First-principles data

compound & space group & case & experiment & functional & result \\
\hline
Sr2HgF6 & Immm & - & - & G₀W₀@r²SCAN (with r²SCAN's spin-orbit coupling added) & calculated min. direct gap (G0W0, incl. SOC) 6.23 eV; calculated energy difference between the lowest direct and fundamental quasiparticle gaps (G₀W₀ including spin–orbit coupling) 0.03 eV \\
Al$_5$CrH$_2$O$_{10}$ & No. 1 & - & - & r²SCAN+U & volume 8 Å^3/atom \\
Br$_2$Te$_2$W$_3$ & No. 146 & - & - & r²SCAN+D4 & formation energy -0.1 eV/atom \\
wurtz-stannite CdLi$_2$S$_4$Si & - & - & band gap 3.76 eV & DFT-HSE06 & calculated minimum direct band gap 3.89 eV \\
Bi$_2$Cs$_2$LaLi & No. 115 & - & - & DFT-HSE06 & calculated minimum direct band gap 1.60 eV \\
Fe4Co3Al & Im-3m & - & - & DFT-r2SCAN & volumetric mass density 7.52 g/cm³; ΔE vs. competing phases 116 meV atom⁻¹; E$_{coh}$ per atom 4.70 eV/atom; Fermi-level density of states 0.82 per eV per atom \\
AuBr$_6$CuRb$_2$ & No. 139 & - & - & r²SCAN+rVV10 & total magnetic moment per atom 0.0 μB per atom \\
PdSeTa$_8$ & No. 129 & - & - & r²SCAN+rVV10 & volumetric mass density 15.19 g/cm³; ΔE vs. competing phases 0 meV atom⁻¹; E$_{coh}$ per atom 7.63 eV/atom; Fermi-level density of states 0.83 per eV per atom \\
K2BaSn4 & I41md & - & - & DFT-PBE & formation energy -0.3 eV/atom \\
Ir2P & Fm-3m & - & volume 14.19 Å³/atom (diffraction) & DFT-r2SCAN & volume 14 Å^3/atom \\
GaKO$_8$S$_2$ & No. 147 & - & - & DFT-HSE06 & calculated minimum direct band gap 7.20 eV; volumetric mass density 3.05 g/cm³; ΔE vs. competing phases -38 meV atom⁻¹ \\
PbMn2O4 & Ama2 & - & - & r²SCAN+U & total magnetic moment per atom 0.0 μB per atom \\
Tl2PtS2 & P31m & - & - & r²SCAN+rVV10 & volumetric mass density 9.20 g/cm³; E$_{coh}$ per atom 3.79 eV/atom; Fermi-level density of states 0.066 per eV per atom \\
B$_2$C$_6$Sr & No. 191 & temperature: 300 & - & scattering in proportion to the density of states in r²SCAN with spin-orbit coupling & thermopower of the undoped material at room temperature with DOS-proportional scattering 6 μV/K \\
trirutile-type Li2MoF6 & P42/mnm & - & - & DFT-r2SCAN & total magnetic moment per atom 0.2 μB per atom \\
AgBa$_2$O$_8$P$_2$ & No. 12 & - & - & DFT-r2SCAN & calculated electronic band gap 0.8 eV \\